Simulation summary

formula  space group  case  functional  remark  result  measured
Ga₂Ru  Fddd  -  PBE0  -  computed E_g 1.21 eV  optical gap = 0.85 eV (300 K, direct)
B2 GaRu  -  -  r2SCAN  -  enthalpy of formation -0.32 eV atom⁻¹  formation enthalpy = -70.8 kJ/mol (powder, high-temperature direct synthesis calorimetry)
Ag₂Cs₂S₄Ti  P4₂/mcm  -  HSE06+D3  -  computed E_g 2.33 eV  band gap = 2.44 eV (optical absorption)
green phase BaCuHo₂O₅  -  -  PBE+D3  of the electrons alone, at long wavelengths  index of refraction (n) 2.55; birefringence Δn 0.530  -
orthorhombic germanium selenide  -  using the r2SCAN-rVV10 relaxed structure  r2SCAN+rVV10 with independent particles and HSE06's gap  -  high-frequency dielectric constant ε_∞ 12.4  -
rhombohedral titanium trifluoride  -  -  LAK  -  atomic volume 13.7 Å3/atom  volume = 14.53 Å³/atom (diffraction)
MnPd  Pm3̄m  -  vdW-DF3-opt2  -  local spin moment on Mn 3.68 Bohr magnetons  MnPd (P4/mmm): ordered moment = 4.4 μB (for Mn, neutron diffraction)
InNi₂Ti  Fm3̄m  -  r2SCAN+D4  -  unit-cell parameter a 6.051 angstrom  a = 6.098 Å (X-ray diffraction)
cubic aluminum arsenide  -  -  r2SCAN  -  enthalpy of formation -0.63 eV atom⁻¹  formation enthalpy = -27.8 kcal/mol (298 K)
spinel cadmium chromite  Fd3̄m  -  HSEsol  -  static dielectric constant 9.6  -
B3 beryllium sulfide  -  -  PBE+D3  -  computed direct band gap 5.62 eV  -
titanium tin carbide MAX phase  P6₃/mmc  -  r2SCAN+D3  -  unit-cell parameter a 3.145 angstrom; c lattice constant 13.660 angstrom  a = 3.16, c = 13.67 Å (MAX phase)